When Dy3GaO6 (Cmc21) is measured, the volume is 13.43 Å³/atom (diffraction). At the r2SCAN level, Dy3GaO6 (Cmc2_1) shows a volume per atom of 13 Å3/atom. According to r2SCAN+rVV10, AgPtSbS3 (P2_12_12_1) has a volume per atom of 21 Å3/atom. According to r2SCAN, Nd2Cu2Tl (P4/mbm) (no spin) has a volume per atom of 23 Å3/atom. At the HSE06 level, ordered Zr0.75Ti0.25O2 (I-42m) shows a volume per atom of 11 Å3/atom. According to r2SCAN+U, Ca6YMn(BO3)6 (P-1) has a volume per atom of 12 Å3/atom. At the r2SCAN level, Pd2Se3 (Pmmn) shows a volume per atom of 25 Å3/atom. At the r2SCAN+rVV10 level, K2CeAg2S4 (C2/m) shows a volume per atom of 24 Å3/atom. Experiment gives YPd3 (Pm-3m) a volume of 16.89 Å³/atom (diffraction). At the r2SCAN level, L12 YPd3 (Pm-3m) shows a volume per atom of 17 Å3/atom. According to rev-vdW-DF2, Ca4S3 (R-3m) has a volume per atom of 25 Å3/atom. At the r2SCAN level, AgCuHgSiS4 (I-4) shows a volume per atom of 21 Å3/atom. At the r2SCAN level, Zr2Ta2C3 (C2/m) shows a volume per atom of 13 Å3/atom. In the lab, Bi2S3 (Pnma) shows a volume of 25.35 Å³/atom (diffraction). According to HSE06+D3, Bi2S3 (R-3m) has a volume per atom of 25 Å3/atom. When TaS2 (Fmm2) is measured, the volume is 35.06 Å³/atom (diffraction). At the vdW-DF3-opt2 level, TaS2 (P6_3mc) shows a volume per atom of 19 Å3/atom. According to r2SCAN, KMn6O12 (I4/m) has a volume per atom of 11 Å3/atom. According to r2SCAN+rVV10, RbZnI3 (Cmc2_1) has a volume per atom of 41 Å3/atom. According to r2SCAN, ordered CuBTe0.5S1.5 (C2) has a volume per atom of 16 Å3/atom. Experiment gives Sr2Nb5O9 (P4/mmm) a volume of 12.90 Å³/atom (293 K, diffraction). According to BEEF-vdW, Sr2Nb5O9 (P4/mmm) has a volume per atom of 13 Å3/atom. At the r2SCAN level, 211 MAX phase Ti2AlC shows a volume per atom of 14 Å3/atom. According to r2SCAN, YSe2 (Immm) has a volume per atom of 26 Å3/atom. At the r2SCAN level, InGa3Te4 (I422) shows a volume per atom of 30 Å3/atom. At the r2SCAN level, Mg8Ru (C2/m) shows a volume per atom of 20 Å3/atom. When LiGaMo2O8 (P-1) is measured, the volume is 12.93 Å³/atom (293 K, diffraction). At the r2SCAN level, LiGaMo2O8 (P-1) shows a volume per atom of 13 Å3/atom. According to r2SCAN, Mo2BeB (Amm2) has a volume per atom of 11 Å3/atom. According to r2SCAN, CaFeO4 (P2/c) has a volume per atom of 12 Å3/atom.